Formula, Space group, Case, Functional, Result, observed
AlNiP, "P6_3/mmc, #194", on the lattice of MgNiP, LDA (VWN), magnetic moment 0.0 μB per atom, -
BiSeI (bismuth selenoiodide), "C2/m, #12", on the lattice of BiSI, HSE06+D3(BJ), theoretical band gap 1.5 eV, "unstrained BiSeI (Pnma): band gap = 1.29 eV (powder, diffuse reflectance)"
ScSbFe2O6, "R3, #146", on the lattice of ScSbNi2O6, PBEsol, lowest optical phonon at the zone centre (negative if imaginary) 131.3 cm⁻¹, -
Pt3Si2, "P-3m1, #164", -, SCAN, density of states within about 0.2 eV of the Fermi level 0.345 states/eV per atom, -